When In₄TeSeS₂ (#42) is calculated with r2SCAN meta-GGA, the volume is 28.8 Å^3/atom.

When ordered SnS₁.₅Se₀.₅ (#44) (+1.5% biaxial strain in the (001) plane) is calculated with DFT (PBEsol), the volume is 24.3 Å^3/atom.

We ran LAK on CaY2CrO6 (R-3) (at 8 GPa) and found that its DOS near EF (about ±0.2 eV) is 0.501 states/eV per atom, its spin polarization P close to the Fermi level is 100 % and its maximum spin magnetic moment on a single atom is 2.108 μ_B.

We ran DFT (PBE) on Fe₅CoB₆ (#38) (+3.6% biaxial strain in the (100) plane) and found that its magnetic moment is 0.66 μB per atom.

Measurements on ZnSnAs2 (I-42d) find a formation enthalpy of -58.6 kJ/mol. We ran r2SCAN meta-GGA on ZnSnAs2 (R3m) (remark: doubtful: it includes the strain energy of another functional's geometry) and found that its heat of formation is -0.23 eV/atom.

We ran DFT (PBE) on InAlO₃ (#161) (remark: without LO-TO splitting) and found that its maximum zone-center phonon frequency (no LO-TO splitting) is 656 cm-1.

When La₂ScAlO₆ (#12) (-1.5% biaxial strain in the (100) plane) is calculated with HSE06 hybrid DFT, the calculated lowest direct band-gap energy E_dir is 5.697 eV.

When TiMo (Cmmm) (+0.5% uniaxial strain along [010]) is calculated with DFT-LDA (remark: without LO-TO splitting), the maximum zone-center phonon frequency (no LO-TO splitting) is 244 cm-1.

When unstrained MnSi (P213) is measured, the volume is 11.82 Å³/atom (diffraction). We ran PET-OMat-S (machine-learned potential) on B20 MnSi (-1.5% biaxial strain in the (001) plane) and found that its volume is 11.3 Å^3/atom.

When Mo3ScN (Pm-3m) (at 1.5 GPa) is calculated with DFT (PBEsol), the volume is 14.2 Å^3/atom.

We ran DFT (PBEsol) on MgZn4CdS6 (C2) and found that its heat of formation is -0.87 eV/atom.

We ran WC on CsMgBiH6 (P3m1) and found that its volume is 18.1 Å^3/atom.

Experiment gives unstrained CuYO2 (phase not stated) an optical gap of 3.5 eV. We ran DFT (PBEsol) on delafossite CuYO₂ (#166) (+6.75% shear strain between [0001] and [1-100]) and found that its calculated band gap is 2.61 eV.

We ran PBE+D3(BJ) on NbWS₄ (#187) (+3.38% shear strain between [1-100] and [11-20]) and found that its DOS near EF (about ±0.2 eV) is 0.421 states/eV per atom, its E(ε) − E(0) is 5.022 meV per atom and its shear stress is 2.616 GPa.

We ran MACE-MPA-0 (machine-learned potential) on In₆AsSb₅ (#8) and found that its heat of formation is -0.13 eV/atom.

In experiments on SiC (cubic, F-43m), the smallest direct gap is 6.0 eV (300 K). When SiC (#156) is calculated with DFT-LDA, the calculated lowest direct band-gap energy E_dir is 2.175 eV.

We ran SevenNet-0 (machine-learned potential) on InAg3O2 (R-3m) (remark: doubtful: it relaxed to a cell whose proportions differ from the given one's by over 8%) and found that its volume is 18.5 Å^3/atom.

We ran HSE06@PBE on Ge₂SnSiO₈ (#1) and found that its calculated lowest direct band-gap energy E_dir is 5.233 eV.

We ran DFT (PBE) on La₂PtAlGe₂ (#44) and found that its DOS near EF (about ±0.2 eV) is 0.637 states/eV per atom.

When TaWC₂ (#123) is calculated with DFT (PBE), the lowest ω_opt(Γ) (< 0 if imaginary) is 112.4 cm-1.

When HfZrGe₂O₈ (#119) is calculated with HSE06@PBE, the calculated band gap is 5.98 eV.

We ran r2SCAN meta-GGA on Ge2SiC3 (P3m1) and found that its heat of formation is 0.22 eV/atom.

We ran DFT (PBE) on Pb₃SnO (#221) (remark: without LO-TO splitting) and found that its maximum zone-center phonon frequency (no LO-TO splitting) is 64 cm-1.

We ran PET-MAD-S 1.6 (machine-learned potential) on LiAuSb (#216) (+1.5% uniaxial strain along [110]) and found that its volume is 21.6 Å^3/atom.

We ran rev-vdW-DF2 on ZrS (#129) (-2.25% biaxial strain in the (001) plane) (remark: doubtful) and found that its E(ε) − E(0) is 14.31 meV per atom.

We ran DFT (PBE) on InCo₂Sb (#187) and found that its heat of formation is 0.06 eV/atom.

We ran DFT (PBEsol) on Cu₅FBr₄ (#139) (at 6 GPa) and found that its DOS near EF (about ±0.2 eV) is 0.080 states/eV per atom.

We ran r2SCAN meta-GGA on VPtS₄ (#10) (remark: doubtful: it includes the strain energy of another functional's geometry) and found that its heat of formation is -0.64 eV/atom.

When In₃Al₂As₄Sb (#8) is calculated with r2SCAN meta-GGA, the calculated lowest direct band-gap energy E_dir is 0.727 eV.

We ran vdW-DF2 on TiSn2Se6 (R-3) (-0.5% biaxial strain in the (0001) plane) and found that its volume is 28.5 Å^3/atom.

Experiment gives CsPbI3 (Pnma) a volume of 47.46 Å³/atom (295 K, diffraction). We ran DFT (PBE) on alpha-CsPbI₃ (#221) and found that its volume is 52.6 Å^3/atom.

When Mn2OS (P-4m2) is calculated with PET-OMat-S (machine-learned potential), the lowest ω_opt(Γ) (< 0 if imaginary) is 129.8 cm-1.